We ran GFN1-xTB (tight binding) on GaB4P5 in Cm, monoclinic and found that its hole mass (harmonic mean over directions) is 0.247 m_e, its shear modulus (Hill average) is 92.48 GPa, its Young's modulus (Hill average) is 224.4 GPa, its Poisson's ratio (Hill average) is 0.213 and its Vickers hardness (empirical estimate) is 13.96 GPa.
Experimentally, CdTe (F-43m) has a highest zone-centre phonon of 141 cm⁻¹ (Raman scattering). We ran DFT-LDA on hexagonal CdTe (remark: without LO-TO splitting) and found that its highest zone-center phonon is 151 cm-1.